Relaxed structures from a DFT study of Mn on In's site in In2O3 (Ia-3); C2-symmetric In site

They can include metastable forms, forms that only their symmetry keeps from distorting, and reference structures, such as a clean host or a free molecule. Many lattices were held, and may come from another functional.

A supercell with the defect (31 In, 1 Mn and 48 O atoms, charge +2, net moment 2 μB), relaxed in r2SCAN:
80
Lattice="0 0 -10.1756 0 10.1756 0 10.1756 0 0" pbc="T T T"
In 2.502 2.898 -10.159
In 2.577 7.999 -10.155
In 5.108 10.167 -10.158
O 6.494 3.739 -9.188
O 1.425 6.5 -9.18
O 8.835 8.84 -9.194
O 3.425 1.177 -8.979
O 6.029 6.534 -8.855
O 9.203 1.428 -8.839
O 0.956 3.705 -8.838
O 6.408 0.982 -8.746
O 3.732 4.042 -8.74
O 8.816 6.072 -8.744
O 4.069 8.899 -8.729
O 1.519 9.323 -8.605
In 5.09 2.53 -7.94
In 10.173 7.618 -7.943
Mn 2.858 0.001 -7.633
In 7.985 0 -7.632
In 2.202 5.088 -7.632
In 7.275 5.088 -7.631
In 10.173 2.558 -7.319
In 5.089 7.647 -7.324
O 1.52 0.851 -6.658
O 4.068 1.276 -6.537
O 8.816 4.104 -6.52
O 3.733 6.134 -6.524
O 6.408 9.194 -6.518
O 6.028 3.641 -6.408
O 0.957 6.469 -6.426
O 9.203 8.748 -6.425
O 3.425 8.998 -6.286
O 8.836 1.336 -6.07
O 1.426 3.676 -6.083
O 6.494 6.437 -6.074
In 5.108 0.009 -5.106
In 2.577 2.177 -5.109
In 7.645 2.88 -5.088
In 5.091 5.106 -5.074
In 10.164 5.061 -5.081
In 2.503 7.279 -5.106
In 7.63 7.955 -5.075
In 0.021 10.144 -5.089
O 6.53 1.339 -4.13
O 3.663 3.743 -4.129
O 8.749 6.422 -4.112
O 1.46 8.823 -4.107
O 0.998 1.403 -3.787
O 4.091 6.549 -3.764
O 6.039 8.755 -3.759
O 3.766 0.958 -3.7
O 9.206 3.647 -3.75
O 6.429 4.115 -3.66
O 1.334 6.053 -3.667
O 8.845 9.192 -3.656
In 5.097 2.55 -2.889
In 0.003 7.627 -2.866
In 2.236 0.001 -2.544
In 7.299 0 -2.544
In 2.877 5.088 -2.544
In 7.97 5.088 -2.544
In 0.003 2.549 -2.222
In 5.097 7.625 -2.2
O 8.846 0.984 -1.432
O 1.334 4.123 -1.421
O 6.43 6.061 -1.428
O 3.766 9.218 -1.39
O 6.039 1.42 -1.329
O 4.09 3.627 -1.325
O 9.206 6.529 -1.338
O 0.998 8.773 -1.301
O 1.46 1.353 -0.98
O 8.749 3.755 -0.976
O 3.663 6.433 -0.959
O 6.53 8.836 -0.958
In 0.021 0.031 0.001
In 7.63 2.221 -0.014
In 5.091 5.07 -0.014
In 10.163 5.114 -0.007
In 7.645 7.295 0

A supercell with the defect (63 In, 1 Mn and 96 O atoms, charge +2, net moment 2 μB), relaxed in r2SCAN:
160
Lattice="-10.1756 -10.1756 0 -10.1756 0 -10.1756 0 -10.1756 -10.1756" pbc="T T T"
In -20.328 -20.322 -20.342
O -11.513 -11.521 -19.373
O -14.299 -13.848 -19.013
O -16.618 -16.328 -18.925
In -13.071 -15.27 -17.807
In -12.361 -10.175 -17.808
In -15.266 -12.723 -17.469
In -10.177 -7.617 -17.489
O -8.657 -9.319 -16.84
O -16.287 -19.072 -16.712
O -16.611 -14.312 -16.703
O -13.9 -11.151 -16.692
O -14.32 -16.721 -16.589
O -11.129 -11.598 -16.606
O -18.932 -16.675 -16.256
O -13.844 -13.928 -16.239
O -11.513 -8.83 -16.242
In -12.72 -17.469 -15.259
In -15.266 -15.262 -15.257
In -17.813 -13.068 -15.265
In -12.723 -12.386 -15.26
In -10.153 -10.204 -15.273
In -7.604 -8 -15.286
In -10.179 -5.096 -15.262
O -13.845 -19.01 -14.3
O -16.691 -16.627 -14.308
O -11.606 -13.925 -14.294
O -8.713 -11.521 -14.31
O -13.819 -8.834 -14.298
O -9.187 -8.767 -13.979
O -11.154 -16.696 -13.92
O -16.243 -13.843 -13.915
O -14.289 -11.6 -13.916
O -6.423 -9.221 -13.874
O -11.141 -6.523 -13.926
O -13.923 -16.237 -13.837
O -19.011 -14.298 -13.841
O -8.842 -14.293 -13.839
O -11.503 -11.153 -13.843
In -15.26 -17.802 -13.06
In -10.182 -12.728 -13.058
In -17.469 -15.263 -12.72
In -12.386 -15.264 -12.72
In -13.059 -10.179 -12.723
In -7.96 -10.175 -12.717
In -2.884 -10.172 -12.716
In -12.376 -5.088 -12.719
In -10.182 -17.799 -12.38
In -15.26 -12.725 -12.379
In -5.087 -12.722 -12.372
In -10.171 -7.633 -12.394
O -11.504 -19.374 -11.596
O -8.842 -16.235 -11.6
O -13.923 -14.29 -11.602
O -16.599 -11.13 -11.565
O -6.423 -11.148 -11.601
O -11.526 -9.197 -11.613
O -8.835 -6.053 -11.598
O -11.155 -13.831 -11.52
O -19.363 -11.584 -11.461
O -9.199 -11.596 -11.537
O -14.319 -8.752 -11.501
O -4.115 -8.751 -11.523
O -6.067 -6.508 -11.524
O -11.142 -3.653 -11.514
O -8.753 -8.825 -11.174
O -11.603 -6.426 -11.153
O -11.606 -16.603 -11.146
O -16.691 -13.9 -11.132
O -6.514 -13.937 -11.149
O -13.845 -11.517 -11.139
O -3.644 -11.517 -11.141
In -7.671 -17.457 -10.16
In -15.266 -15.265 -10.182
In -10.189 -15.246 -10.181
In -12.72 -13.058 -10.18
In -17.78 -12.351 -10.153
In -7.63 -12.377 -10.176
In -15.254 -10.185 -10.164
In -10.183 -10.173 -10.184
In -5.084 -10.173 -10.169
In -12.723 -7.963 -10.186
In -2.548 -7.966 -10.179
In -7.637 -7.283 -10.174
In -15.261 -5.105 -10.184
In -10.178 -5.079 -10.177
In -12.711 -2.885 -10.172
O -8.747 -13.919 -9.203
O -11.614 -11.508 -9.201
O -6.513 -8.822 -9.206
O -13.854 -6.445 -9.192
O -3.668 -6.423 -9.201
O -8.756 -3.676 -9.183
O -16.934 -9.008 -8.979
O -14.32 -13.806 -8.851
O -9.22 -16.668 -8.837
O -6.06 -11.598 -8.832
O -8.84 -11.143 -8.757
O -0.954 -8.753 -8.833
O -11.172 -8.745 -8.836
O -9.209 -6.493 -8.832
O -11.534 -14.281 -8.748
O -16.287 -11.455 -8.727
O -13.969 -9.197 -8.748
O -3.725 -9.2 -8.748
O -6.436 -6.039 -8.737
O -11.525 -4.114 -8.745
O -8.657 -0.855 -8.6
In -10.181 -12.717 -7.971
In -5.091 -7.628 -7.97
In -10.177 -2.559 -7.95
In -15.264 -7.649 -7.944
In -7.979 -15.269 -7.635
Mn -17.493 -10.176 -7.632
In -12.389 -10.176 -7.632
In -7.294 -10.176 -7.632
In -7.978 -5.082 -7.629
In -2.896 -5.081 -7.633
In -10.181 -7.635 -7.293
In -5.088 -2.528 -7.32
O -13.97 -11.154 -6.516
O -8.84 -9.208 -6.506
O -11.534 -6.07 -6.516
O -1.349 -6.062 -6.519
O -6.443 -4.023 -6.513
O -9.209 -13.858 -6.432
O -11.172 -11.607 -6.427
O -6.061 -8.754 -6.432
O -4.124 -6.503 -6.426
O -9.221 -3.683 -6.426
O -6.759 -1.167 -6.284
O -6.512 -11.53 -6.058
O -11.614 -8.843 -6.062
O -8.747 -6.431 -6.061
O -3.679 -3.731 -6.072
In -12.723 -12.388 -5.078
In -15.254 -10.166 -5.098
In -10.184 -10.178 -5.08
In -5.083 -10.178 -5.094
In -7.63 -7.974 -5.087
In -2.535 -7.29 -5.092
In -10.189 -5.106 -5.083
In -5.085 -5.071 -5.08
In -7.672 -2.896 -5.103
O -8.753 -11.526 -4.09
O -6.514 -6.415 -4.114
O -1.428 -3.75 -4.111
O -6.081 -3.624 -3.767
O -4.143 -1.423 -3.762
O -11.526 -11.154 -3.651
O -6.423 -9.203 -3.662
O -9.199 -8.755 -3.727
O -3.746 -6.059 -3.66
In -10.171 -12.718 -2.869
In -5.087 -7.63 -2.892
In -7.96 -10.176 -2.546
In -7.298 -5.088 -2.544
O -3.746 -4.117 -1.428
O -6.08 -6.552 -1.321
O -8.713 -8.83 -0.954

A supercell with the defect (31 In, 1 Mn and 48 O atoms, charge +2, net moment 2 μB), relaxed in HSE06:
80
Lattice="0 0 -10.1514 0 10.1514 0 10.1514 0 0" pbc="T T T"
In 0.019 0.034 -10.148
In 2.481 2.91 -10.145
In 2.56 7.984 -10.129
In 5.102 10.139 -10.138
O 6.473 3.733 -9.166
O 1.415 6.483 -9.157
O 8.809 8.82 -9.169
O 3.42 1.178 -8.973
O 9.175 1.425 -8.818
O 0.947 3.701 -8.816
O 6.008 6.52 -8.832
O 6.39 0.982 -8.727
O 3.714 4.024 -8.722
O 8.787 6.061 -8.724
O 4.054 8.896 -8.692
O 1.51 9.295 -8.59
In 5.079 2.526 -7.926
In 10.146 7.601 -7.927
Mn 2.852 0 -7.613
In 7.965 0 -7.614
In 2.187 5.075 -7.614
In 7.253 5.076 -7.613
In 10.145 2.55 -7.3
In 5.078 7.626 -7.301
O 1.511 0.853 -6.634
O 4.053 1.256 -6.538
O 8.786 4.091 -6.504
O 3.715 6.125 -6.507
O 6.39 9.169 -6.5
O 6.008 3.631 -6.394
O 0.947 6.45 -6.411
O 9.175 8.726 -6.41
O 3.421 8.97 -6.255
O 8.81 1.332 -6.058
O 1.415 3.667 -6.07
O 6.473 6.419 -6.06
In 5.101 0.012 -5.091
In 2.559 2.167 -5.098
In 7.623 2.874 -5.076
In 10.13 5.047 -5.069
In 5.074 5.091 -5.061
In 2.481 7.243 -5.084
In 7.609 7.936 -5.062
In 0.018 10.118 -5.079
O 6.511 1.338 -4.118
O 3.649 3.729 -4.121
O 8.722 6.406 -4.099
O 1.455 8.797 -4.098
O 0.992 1.395 -3.774
O 4.074 6.527 -3.752
O 3.753 0.957 -3.698
O 9.176 3.638 -3.741
O 6.409 4.103 -3.652
O 1.322 6.035 -3.655
O 6.023 8.734 -3.748
O 8.821 9.168 -3.649
In 5.079 2.545 -2.883
In 10.148 7.609 -2.859
In 2.226 0 -2.538
In 7.281 0 -2.538
In 2.867 5.076 -2.539
In 7.946 5.076 -2.538
In 10.148 2.543 -2.217
In 5.079 7.606 -2.193
O 8.821 0.984 -1.427
O 1.322 4.116 -1.421
O 6.409 6.049 -1.423
O 3.753 9.195 -1.379
O 6.024 1.418 -1.328
O 4.074 3.625 -1.325
O 9.177 6.514 -1.335
O 0.992 8.757 -1.301
O 1.456 1.355 -0.976
O 8.722 3.746 -0.977
O 3.65 6.422 -0.955
O 6.511 8.813 -0.958
In 7.609 2.216 -0.014
In 5.074 5.06 -0.015
In 10.13 5.104 -0.007
In 7.624 7.278 0.001

A supercell with the defect (31 In, 1 Mn and 48 O atoms, charge +2, net moment 2 μB), relaxed in PBEsol:
80
Lattice="0 0 -10.1698 0 10.1698 0 10.1698 0 0" pbc="T T T"
In 2.495 2.895 -10.151
In 2.576 7.991 -10.151
In 5.103 10.15 -10.147
O 6.481 3.731 -9.179
O 1.418 6.497 -9.174
O 8.828 8.833 -9.187
O 3.41 1.148 -8.939
O 6.028 6.52 -8.852
O 9.192 1.424 -8.834
O 0.953 3.705 -8.831
O 6.4 0.982 -8.741
O 3.725 4.029 -8.735
O 8.808 6.067 -8.741
O 4.056 8.879 -8.738
O 1.516 9.323 -8.588
In 5.083 2.526 -7.927
In 10.159 7.61 -7.94
Mn 2.832 0 -7.628
In 7.979 0 -7.627
In 2.197 5.085 -7.627
In 7.264 5.085 -7.627
In 10.159 2.56 -7.314
In 5.083 7.645 -7.329
O 1.517 0.846 -6.665
O 4.055 1.29 -6.52
O 8.807 4.103 -6.514
O 3.726 6.141 -6.52
O 6.399 9.188 -6.514
O 6.026 3.648 -6.402
O 0.953 6.463 -6.424
O 9.191 8.746 -6.421
O 3.411 9.021 -6.317
O 8.829 1.337 -6.067
O 1.419 3.672 -6.081
O 6.482 6.438 -6.075
In 5.103 0.02 -5.108
In 2.576 2.178 -5.104
In 7.637 2.884 -5.083
In 5.084 5.108 -5.07
In 10.154 5.059 -5.076
In 2.496 7.276 -5.105
In 7.618 7.953 -5.071
In 0.013 10.14 -5.082
O 6.523 1.342 -4.123
O 3.659 3.746 -4.122
O 8.74 6.42 -4.11
O 1.456 8.821 -4.109
O 0.997 1.402 -3.785
O 4.081 6.547 -3.764
O 6.029 8.755 -3.76
O 3.761 0.961 -3.695
O 9.195 3.647 -3.746
O 6.421 4.114 -3.658
O 1.328 6.053 -3.666
O 8.835 9.186 -3.654
In 5.09 2.55 -2.886
In 0 7.622 -2.868
In 2.231 0.001 -2.542
In 7.287 0 -2.542
In 2.871 5.085 -2.543
In 7.964 5.085 -2.543
In 0 2.547 -2.217
In 5.09 7.62 -2.199
O 8.835 0.984 -1.43
O 1.329 4.117 -1.418
O 6.421 6.056 -1.427
O 3.761 9.209 -1.392
O 6.029 1.413 -1.325
O 4.081 3.623 -1.322
O 9.196 6.524 -1.339
O 0.997 8.768 -1.3
O 1.456 1.349 -0.975
O 8.74 3.751 -0.976
O 3.66 6.424 -0.963
O 6.523 8.827 -0.96
In 0.013 0.03 -0.003
In 7.618 2.217 -0.014
In 5.084 5.061 -0.016
In 10.154 5.111 -0.01
In 7.637 7.286 -0.001
